Calculations on ordered Hf0.75Zr0.25O2 in #111 with GGA-PBEsol yield an electronic permittivity of 5.28, a lowest optical vibration at Γ of 79 cm⁻¹ and a highest vibration at Γ, with the longitudinal shift of 711 cm⁻¹.
With HSE06 hybrid DFT, we obtain for HgZnSi2As4 in #121 a calculated least direct gap of 0.36 eV.
With r2SCAN+U, we obtain for Ac3Co2NbO9 in #14 a volume of 13.4 Å³/atom.
With r2SCAN+rVV10, we obtain for the CsCu3Se3 (10-12) surface in #193 a work function of 4.46 eV.
Calculations on the K2GeH2 (100) surface in #11 with r2SCAN meta-GGA yield an ionization potential of 2.34 eV.
With perturbation theory (r2SCAN), we obtain for Au2InGaTe4 in #23 (temperature: 600, bands: hse06, carriers: electrons, doping: 19) an electronic permittivity, as AMSET was given it of 8.9.
Calculations on Li4Be2P2Se in P-3m1 (carriers: holes, per-atom: 0.1) with r2SCAN meta-GGA yield a superconducting temperature with 0.1 holes per atom in r2SCAN of 7.2 K, a superconducting temperature by anisotropic theory with 0.1 holes per atom in r2SCAN of 9.4 K, an electron-phonon coupling λ with 0.1 holes per atom in r2SCAN of 0.90 and a logarithmic mean energy of the phonons that couple with 0.1 holes per atom in r2SCAN of 9.8 meV.
Calculations on Y2CTe in #227 with r2SCAN meta-GGA yield a shear modulus of 60 GPa and a Young's modulus of 148 GPa.
With HSE06 hybrid DFT, we obtain for bixbyite gadolinium(III) oxide a calculated least direct gap of 5.18 eV. As measured, Gd2O3 (C2/m) has an optical gap of 5.1 eV (roughly, at an unstated temperature, by electron energy-loss spectroscopy, on a thinned polycrystal).
With HSE06, intrinsic part, bands filled at 300 K, we obtain for NaSnBi3 in #160 a spin Hall conductivity in HSE06 of 343 ħ/e S/cm and a spin Hall conductivity in HSE06 with the spin along its own flow of 148 ħ/e S/cm.
With r2SCAN meta-GGA, we obtain for Ti3Cu2O in #213 (remark: the magnetic order is undecided) a largest atomic moment of 0.43 μB, a magnetisation of 0.00 T, a size of the spin polarisation at Fermi level of 0.00 % and a lead of parallel spins over the best other order of -4 meV per magnetic atom.
With HSEsol, we obtain for Re3Si4Te3 in Im-3m a calculated band gap of 0.92 eV.
Calculations on In4Ga3N7 in #144 with r2SCAN meta-GGA yield a bulk modulus of 160 GPa.
With r2SCAN+U, we obtain for NdCuO3 in #62 a density of 6.92 g/cm³ and an energy above competing phases of 50 meV/atom.
Calculations on the Tl3InSb2Te2Se4 (20-1) surface in #12 with r2SCAN meta-GGA yield an ionization potential of 4.60 eV.
Calculations on GdBiV2O8 in I-4m2 with r2SCAN meta-GGA (remark: the magnetic order is undecided) yield a magnetic moment of 0.58 μB/atom.
With r2SCAN meta-GGA, we obtain for GeB4O8 in C2 (temperature: 300) a lattice thermal conductivity along c at 300 K by the Boltzmann equation in r2SCAN of 31.16 W/(m K).
Calculations on Ti2TaO2N3 in #63 with r2SCAN meta-GGA yield a bulk modulus of 218 GPa.
Calculations on the CsW2(NO2)F14 (110) surface in #2 with r2SCAN+rVV10 yield a surface energy of 0.19 J/m2.
With r2SCAN+rVV10, we obtain for 2H-WS2 in P63/mmc a bulk modulus of 58 GPa. In experiments on WS2 (P63/mmc), the bulk modulus is 61 GPa.
With r2SCAN meta-GGA, we obtain for PrFeN2 in #63 a formation energy of -0.94 eV/atom.
With GGA-PBEsol, we obtain for Sr4Pt6O19 in #197 (wavelength: 633, thickness: 10) a least plasma energy over polarisations of 0.83 eV, a ratio of the second-greatest to the greatest of the three principal plasma energies of 1, a reflectance at 633 nm of 20 %, a plasmonic quality −ε1/ε2 at 633 nm of 0.00, a lightness L* of 49 and a redness a* of 10.
Calculations on the phosphoryl nitride (010) surface in #9 with r2SCAN meta-GGA yield a surface energy of 1.18 J/m2.
With HSE06 hybrid DFT, we obtain for ScAlTiO5 in #62 a calculated band gap of 4.75 eV.